At the PET-MAD-S 1.6 (machine-learned potential) level, Al4SSn2Te [I-4, no. 82] (remark: without LO-TO splitting) shows a highest zone-center phonon frequency of 339 cm⁻¹.
According to MACE-MPA-0 (machine-learned potential), CoGa2S4 [I-4] (remark: without LO-TO splitting) has a highest zone-center phonon frequency of 331 cm⁻¹.
At the SevenNet-l3i5 (machine-learned potential) level, NOTa4 [I-4m2, no. 119] (remark: without LO-TO splitting) shows a highest zone-center phonon frequency of 591 cm⁻¹.
According to DFT-PBEsol, In2Al2NP3 [Amm2] (remark: without LO-TO splitting) has a highest zone-center phonon frequency of 588 cm⁻¹.
According to DFT-PBEsol, potassium lanthanum titanium oxide (KLaTi2O6) [C2/m, no. 12] (ε_[010] = -2%, uniaxial) (remark: without LO-TO splitting) has a highest zone-center phonon frequency of 820 cm⁻¹.
At the DFT-r2SCAN level, cesium potassium cobalt selenide (Cs2KCo3Se6) [C2/m, no. 12] (ε_biax = +2.4% in the (100) plane) (remark: without LO-TO splitting) shows a highest zone-center phonon frequency of 264 cm⁻¹.
At the r2SCAN+D3(BJ) level, In2S4Te [C2/m, no. 12] (ε_biax = -0.75% in the (001) plane) (remark: without LO-TO splitting) shows a highest zone-center phonon frequency of 355 cm⁻¹.
According to MACE-MPA-0 (machine-learned potential), β-PbO2 [P42/mnm] (-0.75% uniaxial strain along [100]) (remark: without LO-TO splitting) has a highest zone-center phonon frequency of 601 cm⁻¹. Measurements on unstrained PbO2 (P42/mnm) find a highest zone-centre phonon of 653 cm⁻¹ (Raman).
According to DFT-r2SCAN, chromium germanide (Cr7Ge) [Pm-3, no. 200] (remark: without LO-TO splitting) has a highest zone-center phonon frequency of 327 cm⁻¹.
According to PET-OMat-S (machine-learned potential), FeSb2 [I4/mcm] (remark: without LO-TO splitting) has a highest zone-center phonon frequency of 150 cm⁻¹. Experiment gives FeSb2 (orthorhombic Pnnm) a highest zone-centre phonon of 276.9 cm⁻¹ (single crystal, 5 K, infrared reflectance).
At the r2SCAN+D3(BJ) level, cesium sodium aluminum hydride (Cs2NaAlH6) [Fm-3m, no. 225] (remark: without LO-TO splitting) shows a highest zone-center phonon frequency of 1454 cm⁻¹.
According to rVV10+SOC, cesium yttrium thallium telluride (CsY2TlTe4) [P-6m2, no. 187] (remark: without LO-TO splitting) has a highest zone-center phonon frequency of 182 cm⁻¹.